GGA-PBEsol run on tetragonal intermetallic Zr₂Ni in I4/mcm, 6 GPa finished: calculated energy band gap = 0.00 eV; vs experiment: Zr2Ni (I4/mcm) at ambient pressure: band gap = 0 eV (a metal, no gap)
GW (G0W0 from PBE) run on zinc-blende ZnTe, +1.5% equibiaxial strain in (001) finished: calculated energy band gap = 1.79 eV; vs experiment: unstrained ZnTe (F-43m): band gap = 2.26 eV (298 K)